{"compound": "rhombohedral Au2TeBr6", "space_group": "R-3", "method": "rev-vdW-DF2", "elastic constant C13 [GPa]": 10.77, "elastic constant C33 [GPa]": 23.99, "elastic constant C44 [GPa]": 5.25, "Poisson's ratio (Hill average)": 0.381}
{"compound": "Sn2H2Cl4", "space_group": "P21/c", "system": "at 2 GPa", "method": "DFT-HSE06", "mean electron effective mass [electron masses]": 1.16}
{"compound": "monoclinic Cs2Mg2Zn6As3P3", "space_group": "C2", "system": "C2 site ordering, fraction of unlike pairs = 67%", "method": "DFT-r2SCAN", "volume [Å³ per atom]": 23}
{"compound": "tetragonal CeAu2Si2 (cerium gold silicide)", "space_group": "I4/mmm", "measured": "volume 18.89 Å³/atom (diffraction)", "method": "DFT-PBEsol", "volume [Å³ per atom]": 18}
{"compound": "monoclinic Mg2PbZnTe4 (magnesium lead zinc telluride)", "space_group": "Pm", "system": "+1% axial strain in the [100] direction", "method": "PBEsol+D3", "calculated smallest direct gap [eV]": 1.405}
{"compound": "In6Al3GaP10", "space_group": "Pm", "system": "-4.5% biaxial strain in the (100) plane", "method": "DFT-HSE06", "mean electron effective mass [electron masses]": 0.37}
{"compound": "rhombohedral CsNa2Au3Sb2 (cesium sodium gold antimonide)", "space_group": "R-3m", "method": "PET-OMat-S (machine-learned potential)", "elastic constant C44 [GPa]": 16.89, "Poisson's ratio (Hill average)": 0.330, "longitudinal speed of sound in a polycrystal [km/s]": 1.813, "transverse speed of sound in a polycrystal [km/s]": 0.913, "elastic Debye temperature [K]": 98.68}
{"compound": "rhombohedral InScO3 (indium scandium oxide)", "space_group": "R3m", "method": "LAK", "remark": "doubtful", "hole mass (harmonic mean over directions) [m_e]": 0.806}
{"compound": "GeSnO2I2", "space_group": "P4mm", "method": "r2SCAN+rVV10", "volume [Å³ per atom]": 22}
{"compound": "PdNiF6", "space_group": "R-3", "system": "spins up-down-up-down", "method": "DFT-r2SCAN", "largest spin moment on one atom [μB]": 1.697, "energy relative to the parallel start [meV per Ni atom]": 2.090}
{"compound": "CaCrH6", "space_group": "R-3", "method": "DFT-PBEsol", "remark": "doubtful: two programs disagree under PBEsol", "largest spin moment on one atom [μB]": 1.980}
{"compound": "trigonal Ga5AlN3As3", "space_group": "P3m1", "method": "PET-OMAD-S (machine-learned potential)", "elastic constant C44 [GPa]": 38.05, "Poisson's ratio (Hill average)": 0.331, "Vickers hardness (empirical estimate) [GPa]": 5.575, "longitudinal speed of sound in a polycrystal [km/s]": 5.182, "transverse speed of sound in a polycrystal [km/s]": 2.605, "elastic Debye temperature [K]": 342.8}
{"compound": "tetragonal Rb2AgAuH6 (rubidium silver gold hydride)", "space_group": "I4/mmm", "method": "DFT-r2SCAN", "volume [Å³ per atom]": 16}
{"compound": "tetragonal Cr2FeGaN (chromium iron gallium nitride)", "space_group": "P4/mmm", "system": "(001) plane strained biaxially by -1.2%", "method": "DFT-PBEsol", "density of states within about 0.2 eV of the Fermi level [states/eV per atom]": 0.797, "spin polarisation near the Fermi level [%]": -4.64, "largest spin moment on one atom [μB]": 1.213, "magnetocrystalline anisotropy (positive for an easy axis) [meV/atom]": 0.016, "magnetocrystalline anisotropy per volume (positive for an easy axis) [MJ/m³]": 0.244, "orbital moment of the most magnetic element [μB]": 0.062}
{"compound": "rhombohedral intermetallic Nb2Co3Cu", "space_group": "R-3m", "system": "(10-10) plane strained biaxially by +1%", "method": "MVS", "calculated band gap [eV]": 0.0}
{"compound": "cubic LuCr4Cu3O12 (lutetium chromium copper oxide)", "space_group": "Im-3", "method": "DFT-r2SCAN", "remark": "doubtful", "formation energy [eV per atom]": -2.0}